Simulation summary

ZnCdSe2 (Cm), at p = 1 GPa by HSE06 hybrid DFT => calculated band-gap energy 1.8 eV [experiment: ZnCdSe2 (alloy, F-43m) at ambient pressure: band gap 2.1 eV (experimental value quoted from Adachi's 2009 compilation)]
Sc4GeO8 (C2/m) by DFT (PBEsol) => Debye temperature from elastic constants 538.9 K
Cd2PdCuP2 (P-6m2) by DFT (PBEsol) => ρ_calc 7.390 g/cm³, mean nearest-neighbor separation 2.515 angstrom, lattice parameter a 3.967 angstrom, lattice constant c 7.531 angstrom, mean distance d_avg of the 12 nearest atoms from the Cd site 2.965 angstrom
Au2Zn3 (R-3m), cell parameters taken from Pd2Zn3 by HSE06 hybrid DFT => density of states within about 0.2 eV of the Fermi energy 0.200 states/eV per atom